Calculated properties

* Mg₄ZrGeO₈ (space group C2/m): rigid-ion Morse (force field) atomic volume 11.3 Å³ per atom
* ZrTaWSi6 (space group P2): PW91 theoretical band gap 0.00 eV
* lead monoselenide (PbSe) (space group Cmcm), +1.2% uniaxial strain along [100]: rev-vdW-DF2 atomic volume 28.8 Å³ per atom; vs measured: unstrained PbSe (Fm-3m): volume 28.45 Å³/atom (120 K, diffraction)
* SrC2-II (space group C2/c): MACE-MPA-0 (machine-learned potential) K0 54 GPa
* Ni₃Zn₃GaSb (space group Amm2), at 12 GPa: LAK DOS near EF (about ±0.2 eV) 0.348 states/eV per atom
* Zr₉CoNi₆In₁₄ (space group Fm3̄m): PBE heat of formation -0.30 eV atom⁻¹
* Al5P2As3 (space group R3m): PBEsol theoretical density 3.200 g/cm³, average nearest-neighbor distance 2.403 Å, length of lattice vector a 3.955 Å, unit cell dimension c 48.45 Å, mean distance d_avg of the 4 nearest atoms from the Al site 2.423 Å
* Bi₃Sb (space group Pm): PBEsol atomic volume 33.5 Å³ per atom
* ordered Hf₀.₅Zr₀.₅N (space group R3̄m), -2.25% biaxial strain in the (0001) plane: PBEsol atomic volume 11.3 Å³ per atom
* L10 NiCu (space group P4/mmm), -0.8% biaxial strain in the (001) plane: LDA (remark: doubtful) DOS near EF (about ±0.2 eV) 1.055 states/eV per atom
* Nb₈Al₂C₃N₃ (space group P3̄m1): SCAN DOS near EF (about ±0.4 eV) 0.392 states/eV per atom
* In5PBiSb3 (space group R3m): PET-MAD-S 1.6 (machine-learned potential) G_Hill 21.20 GPa, Young's modulus (Voigt–Reuss–Hill average) 54.82 GPa, c11 75.79 GPa, c12 29.16 GPa, c13 26.12 GPa, c33 83.32 GPa
* TiMoMn₂ (space group Fm3̄m): revPBE atomic volume 13.3 Å³ per atom
* RhCoAl₂ (space group P4/mmm), +1.5% uniaxial strain along [100], other dimensions held: MACE-MPA-0 (machine-learned potential) lowest zone-center optical phonon frequency (negative if imaginary) 158.3 1/cm
* YSc₂In₂N₅ (space group P1): PBEsol average electron effective mass 0.47 mₑ
* Sn₃Pb₃P₈ (space group P6̄), at 1 GPa: PBEsol theoretical density 6.903 g/cm³, average nearest-neighbor distance 2.620 Å, mean distance d_avg of the 4 nearest atoms from the Pb site 3.103 Å